Simulation summary

[revPBE+D3] distorted-rutile NbO₂ (space group No. 88): computed minimum direct band gap = 0.62 eV
[PBE+U] Cr₂O₃ (space group No. 167) (remark: the highest of several in any direction): ω_LO(q → 0) = 688 cm⁻¹
[MS2] CeRu₄P₁₂ (space group No. 204): magnetization M = 0.00 μ_B/atom
[RPA] rhombohedral perovskite LaAlO₃, structure from r2SCAN relaxation: bulk modulus B_0 = 199 GPa; vs measured: bulk modulus = 190 GPa
[vdW-DF-cx] rocksalt YbS (space group No. 225): TO phonon frequency at Γ = 240 cm⁻¹; vs measured: zone-centre TO phonon = 195 cm⁻¹ (300 K)
[HSE] SrMgSnSe₄ (space group No. 43), r2SCAN+rVV10 optimized structure: computed VBM–CBM gap = 2.85 eV; vs measured: SrMgSnSe4 (orthorhombic): band gap = 1.8 eV
[RPBE] GdPd (space group No. 63): spin moment of gadolinium = 6.98 μ_B
[B3LYP] cubic BAs: static ε_r = 8.9